formula, symmetry, case, theory, remark, result, lab value
ordered In₀.₅Al₀.₅P₀.₇₅Sb₀.₂₅, "Cm, monoclinic", -, r2SCAN, -, volume 25.0 Å³ per atom, -
HfV4W, F-43m, -, PBEsol, -, bulk modulus 203 GPa, -
BiSb₃Te₆, "Pm, monoclinic", -, PET-OMAD-S+D3(BJ) (machine-learned potential), -, shear modulus (Hill average) 20.39 GPa; Young's modulus (Hill average) 53.37 GPa; Poisson's ratio (Hill average) 0.309, "BiSb3Te6 (alloy, R-3m): shear modulus = 20 GPa (ultrasonic pulse-echo), Poisson's ratio = 0.28 (ultrasonic pulse-echo); Bi0.5Sb1.5Te3 (alloy, R-3m): Young's modulus = 45 GPa (polycrystal, ball milled, spark plasma sintered, grain size about 63 um, PEM)"
MgAgCu₂, "P4/mmm, tetragonal", -, LDA, -, formation energy -0.04 eV per atom, -
Ta₄VCN₄, "P3m1, trigonal", -, PBEsol+SOC, -, density of states within about 0.2 eV of the Fermi level 0.369 states/eV per atom, -
Cd₃WN₄, "I4̄2m, tetragonal", -, B3PW91, -, calculated smallest direct gap 3.237 eV, -
ZnNiP, "P4/nmm, tetragonal", -, SCAN, -, volume 12.9 Å³ per atom, -
V₃Mn, "P4/mmm, tetragonal", -, HSE06, -, calculated band gap 0.00 eV, -
ScNi, "Pm3̄m, cubic", -, HSE06, without LO-TO splitting, highest zone-center phonon frequency 192 cm⁻¹, -
Nb4Rh4Ga2BiSb, I-4, on the lattice of Nb4Co4Ga2BiSb, MACE-MPA-0 (machine-learned potential), -, lowest optical phonon at the zone centre (negative if imaginary) 113.8 cm⁻¹, -
ordered Mg₁.₅Zn₀.₅OS, "C2, monoclinic", -, HSE06, -, mean distance from Zn to its 2 nearest neighbours 2.030 Å; mean distance from Mg to its 2 nearest neighbours 1.994 Å, -
NaN3, I4/mcm, -, PET-MAD-S 1.6 (machine-learned potential), -, volume 12.5 Å³ per atom, -
ordered Mg₀.₅Cd₀.₅HOCl, "P3m1, trigonal", -, LDA, -, hole mass (harmonic mean over directions) 1.151 m_e, -
BaSnBiTaO₆, "Cm, monoclinic", -, SevenNet-0 (machine-learned potential), -, lowest optical phonon at the zone centre (negative if imaginary) 71.98 cm⁻¹, -
SrRu₂Si₂, "I4/mmm, tetragonal", -, PBEsol, -, bulk modulus 93 GPa, -
ordered K₀.₅Na₀.₅NbO₃, "Pm, monoclinic", -1.5% biaxial strain in the (001) plane, r2SCAN, -, lattice constant a 3.990 Å; lattice constant b 3.881 Å; lattice constant c 8.153 Å; density 4.523 g/cm³; mean distance to the nearest neighbour 2.027 Å; shortest distance from Na to its first shell of neighbours 2.482 Å, "unstrained K0.5Na0.5NbO3 (alloy, Amm2): density = 4.46 g/cm³ (ceramic, hot pressed, 98.9% dense)"
La4Ga4SeS, C2/m, -, r2SCAN, -, volume 25.3 Å³ per atom, -
Li₂CdSiSe₄, "I4̄, tetragonal", -2.4% uniaxial strain along [100], r2SCAN, -, "energy relative to the unstrained cell 1.286 meV/atom; uniaxial stress, positive in tension -0.690 GPa", -
KNa2P, Pmmn, -0.75% biaxial strain in the (001) plane, r2SCAN, -, lowest optical phonon at the zone centre (negative if imaginary) 51.94 cm⁻¹, -
NaInSiO₄, "I4̄, tetragonal", -, SevenNet-l3i5+D3(BJ) (machine-learned potential), -, formation energy -2.13 eV per atom, -
Zr₃CuAu₂Ga₃Sn₃, "P1̄, triclinic", -, PBEsol, -, bulk modulus 118 GPa, -
SnGeSeTe, P21/m, +2% uniaxial strain along [010], rVV10, -, "energy relative to the unstrained cell 1.410 meV/atom; uniaxial stress, positive in tension 0.759 GPa", -
VMnFeSn, "F4̄3m, cubic", -, optPBE-vdW, -, volume 13.4 Å³ per atom, -
SnPbSi₂S₆, "P312, trigonal", -, rVV10, -, shear modulus (Hill average) 9.39 GPa; Young's modulus (Hill average) 25.47 GPa; elastic constant C11 89.16 GPa; elastic constant C12 34.19 GPa; elastic constant C13 5.78 GPa, -
Cd3SnS3Te, R3m, -, PBEsol, -, lowest optical phonon at the zone centre (negative if imaginary) 45.68 cm⁻¹, -
ordered AgScS₀.₅Se₁.₅, "C2, monoclinic", -, HSE06, -, formation energy -1.20 eV per atom, -
Si₄GeC₃, "P4̄3m, cubic", -, PBEsol, -, density of states within about 0.2 eV of the Fermi level 0.144 states/eV per atom, -
Sc₂GeMoO₈, "I4̄, tetragonal", -, mTASK, -, mean electron effective mass 2.39 electron masses, -
MnPd₂In, "Fm3̄m, cubic", -0.75% biaxial strain in the (001) plane, PBEsol, without LO-TO splitting, highest zone-center phonon frequency 190 cm⁻¹, -
Sn3Zn2SeSTe3, Cm, on the lattice of Pb3Zn2SeSTe3, PBEsol, -, calculated smallest direct gap 0.567 eV, -
titanium, "P6/mmm, hexagonal", "+2.4% uniaxial strain along [1-100], other dimensions held", HSE06, without LO-TO splitting, highest zone-center phonon frequency 246 cm⁻¹, -
niobium, "Fddd, orthorhombic", at 6 GPa, PBEsol, -, lowest optical phonon at the zone centre (negative if imaginary) 16.92 cm⁻¹, -